Calculated properties

According to PBEsol+DMFT, the (001) surface of MnAlSi (P4/nmm) (11.4 Å film) has a largest local d moment surviving at long times in the paramagnet of 1.525 Bohr magnetons, a maximum instantaneous local moment of a d shell of 2.346 Bohr magnetons and a quasiparticle mass enhancement of 3.206. According to rev-vdW-DF2, the (101) surface of LaY4Al5 (P4/mmm) (10.6 Å film) has an electronic density of states near the Fermi level (within about 0.2 eV) of 0.781 states/eV per atom. As measured, Ta2N (P-31m) has a = 5.255, c = 4.919 Å (trigonal). According to r2SCAN, β-Ta₂N has a lattice parameter a of 5.293 Å and a c-axis length of 4.927 Å. In the lab, InP (F-43m) shows a formation enthalpy of -88.7 kJ/mol, or -0.46 eV/atom (298 K). At the PET-OMat-S+D3(BJ) (machine-learned potential) level, zinc-blende InP shows a ΔHf of -0.19 eV per atom. At the vdW-DF3-opt2 level, a neutral vacancy on the silicon sublattice (site 1 of 7) in monoclinic GeSi₇ (C2/m) (48-atom host supercell, Ge-rich regime) (remark: doubtful: it includes the strain energy of another functional's geometry) shows a formation energy of 3.16 eV. According to PBEsol, monoclinic Zn₂Mg₂Se₃Te (Cm) (remark: without LO-TO splitting) has an ω_max(Γ) of 298 cm-1. At the r2SCAN level, the (100) surface of LaCoNiP2 (I-4m2) (5.7 Å film) shows an E_vac − EF of 3.34 eV. According to HSE12s, a nanosheet of triclinic NbSe₂Cl₂ (P1̄) (1-layer) has an electron affinity χ of 3.85 eV. At the HISS level, monoclinic Na₂CN₂(010) (C2/m) (film thickness 9.9 Å) shows an electron affinity χ of 1.08 eV. According to r2SCAN, tetragonal NbLuSi (P4/nmm) has an atomic volume of 19.7 Å³ per atom. According to rVV10, a sheet of HfPtSe3Te (Cm) (2 layers) (remark: doubtful) has an E_vac − EF of 4.92 eV. According to r2SCAN, orthorhombic IrV₁₁(001) (Immm) (film thickness 18.7 Å) has a surface energy γ of 2.94 J/m². At the mBEEF level, B4PAsSb2 (R3m) shows a theoretical band gap of 0.85 eV. According to HSE06, tetragonal Al₆PtSr (P4/mmm) has an atomic volume of 19.9 Å³ per atom. At the TM level, monoclinic La₄Br₅Cl(010) (C2/m) (film thickness 6.0 Å) (remark: doubtful: it includes the strain energy of another functional's geometry) shows a surface energy γ of 0.54 J/m². At the GAM level, Re substituting for W in HfWSi (Pnma) (1 in 8) shows an electronic density of states near the Fermi level (within about 0.4 eV) of 0.458 states/eV per atom. According to HISS, rhombohedral Fe₄Mn₃ (R3) has an electronic density of states near the Fermi level (within about 0.4 eV) of 0.299 states/eV per atom, a near-EF spin polarization of -21.06 % and a largest atomic spin magnetic moment of 4.228 Bohr magnetons. At the r2SCAN level, antimony on the sulfur site (site 3 of 7) in a sheet of W₅S₇Se₃ (on 1 of 14 sublattice sites) shows an electron affinity χ of 5.39 eV. According to HSE06, a neutral native thallium interstitial in monoclinic FeTlS₂ (C2/m) (simulation box of 32 atoms) has a M_tot per cell of 25 Bohr magnetons and a largest atomic spin magnetic moment of 3.042 Bohr magnetons. According to N12, palladium on the platinum site (4-fold site) in tetragonal Ga₄AuPt₃Ba₂ (P4̄m2) (on 1 of 12 sublattice sites) (remark: doubtful: it includes the strain energy of another functional's geometry) has an energy of substitution of 0.11 eV. At the r2SCAN level, hexagonal Zn₂Ag₃La (P6₃/mmc) shows a lattice parameter a of 4.564 Å, a c-axis length of 13.49 Å, a calculated density of 8.098 g/cm³, an average nearest-neighbour interatomic distance of 2.791 Å and a minimum atomic pair distance r_min of 2.642 Å. At the PBEsol level, cadmium on the calcium site in tetragonal CuCaBN (P4/nmm) (on 1 of 8 sublattice sites) shows an electronic density of states near the Fermi level (within about 0.4 eV) of 0.263 states/eV per atom. According to PBEsol, monoclinic ZnMg₃Cd₂S₆ (Pm) has a me* of 0.20 m₀. At the HISS level, A15 IrNb₃ shows an electronic density of states near the Fermi level (within about 0.4 eV) of 0.431 states/eV per atom. At the HISS level, a slab cut parallel to the (100) plane of Sn₄Rh₃ (thickness t ≈ 12 Å) (remark: doubtful) shows an electronic density of states near the Fermi level (within about 0.2 eV) of 0.319 states/eV per atom. According to PBEsol, monoclinic YSeO₃F (P2₁/c) has a ΔHf of -2.46 eV per atom. Experimentally, ThCs2Cl6 (P-3m1) has a volume of 33.68 Å³/atom (diffraction). According to PBEsol, cubic ThCs₂Cl₆ (Fm3̄m) has an atomic volume of 34.0 Å³ per atom. According to HSE06, the (001) surface of Pt4Cu5 (I4/mmm) (7.6 Å film) has an electronic density of states near the Fermi level (within about 0.2 eV) of 0.514 states/eV per atom. Experimentally, ZnSiP2 (I-42d) has a band gap of 2.05 eV (chalcopyrite, single crystal, 298 K, approximate value). According to PBEsol+D3, chalcopyrite ZnSiP2 (I-42d) has a theoretical largest spacing between adjacent energy levels near the Fermi level of 1.185 eV and a theoretical energy gap between occupied and unoccupied states of 1.185 eV. At the vdW-DF-C09 level, monoclinic Tl₂MgCl₄ (C2/m) shows a directional harmonic mean hole mass ⟨1/mh*⟩⁻¹ of 1.183 m₀. At the r2SCAN level, a neutral arsenic-on-antimony antisite defect (next to 4 In) in tetragonal Al₂In₂AsSb₃ (P4̄m2) (vs. pure elements, 32 atoms/cell) shows a formation energy of -0.33 eV. At the PBEsol level, triclinic Au₃Pd₂₂Cu₂Y₉ (P1) (middle pair) (remark: doubtful: the reference from which the result counts may be unsound) shows a binding energy Eb of the defect pair (negative for attraction) of 0.025 eV.